| Compound | Symmetry | System | Method | Remark | Volume [Å³ per atom] | experiment |
|---|---|---|---|---|---|---|
| Hf3 Ru1 | #223 | - | DFT-LDA | - | 18 | - |
| Al6 Co5 Pt1 | #65 | - | DFT (PBEsol) | - | 12 | - |
| Ca1 Cu1 F2 O2 Sr1 | #63 | - | SevenNet-0 (machine-learned potential) | - | 14 | - |
| As2 V3 | #83 | ε_biax = -3% in the (110) plane | CHGNet 0.3.0 (machine-learned potential) | - | 14 | unstrained As2 V3 (P4/m): volume 14.78 Å³/atom (diffraction) |
| Ag15P4S16Cl3 | I-43d | +1.5% biaxial strain in the (110) plane | PET-OMAD-S (machine-learned potential) | doubtful: the cells may differ in a second way, such as a distortion that only some of them made, so their differences needn't come from the stated change | 21 | unstrained Ag15P4S16Cl3 (I-43d): volume 21.49 Å³/atom (diffraction) |
| tetragonal CsPbBr₃ | - | - | PBEsol+D3 | - | 38 | CsPbBr3 (Pnma): volume 39.83 Å³/atom (diffraction) |
| Al2 Fe1 Mn3 Zn2 | #69 | - | r2SCAN meta-GGA | - | 13 | - |
| C₂₂H₁₄N₂ | #14 | at 2 gigapascals | r2SCAN+rVV10 | - | 8 | C22H14N2 (P21/c) at ambient pressure: volume 9.59 Å³/atom (293 K, diffraction) |
| Al1 Hf2 Mg1 Ni4 | #164 | - | MACE-MPA-0 (machine-learned potential) | - | 15 | - |
| Pd7Tl | Fm-3m | - | PET-MAD-S 1.6 (machine-learned potential) | - | 16 | - |
| NaClF | I4/mmm | -0.8% biaxial strain in the (110) plane | DFT (PBEsol) | - | 17 | - |
| Hg3Bi2S2Cl8 | C2/m | -0.8% biaxial strain in the (100) plane | r2SCAN+D3(BJ) | - | 26 | unstrained Hg3Bi2S2Cl8 (C2/m): volume 26.40 Å³/atom (293 K, diffraction) |
| D022 VAl₃ | #139 | ε_biax = +2% in the (110) plane | r2SCAN meta-GGA | - | 15 | - |
| Co3 Ir3 W2 | #187 | - | PET-OMat-S (machine-learned potential) | - | 13 | - |
| Bi1 Cl6 Co1 Rb1 | #149 | spin-unpolarized | r2SCAN meta-GGA | - | 31 | - |
| Ta2Pd2AlIn | P-4m2 | - | DFT (PBEsol) | - | 19 | - |
| Al1 B1 Ga2 N4 | #187 | - | DFT (PBEsol) | - | 10 | - |
| Ga8P4As3Sb | P3m1 | +1% uniaxial strain along [11-20] | DFT (PBEsol) | - | 22 | - |
| Se5 Ti3 | #15 | +2.4% [010] uniaxial strain | DFT (PBEsol) | - | 20 | - |
| Ni3 Rh3 Ti2 | #166 | - | DFT (PBEsol) | - | 13 | - |
| Ga4 Rh2 Zr3 | #174 | at 4 gigapascals | r2SCAN meta-GGA | - | 17 | - |
| Al3 Se2 Te2 | #12 | ε_biax = +0.75% in the (100) plane | PET-MAD-S 1.6 (machine-learned potential) | - | 24 | - |
| Nb1 S8 Sn1 Ti2 | #156 | - | r2SCAN+rVV10 | - | 21 | - |
| ScAl4N5 | Immm | -2.4% biaxial strain in the (001) plane | DFT (PBEsol) | - | 9 | - |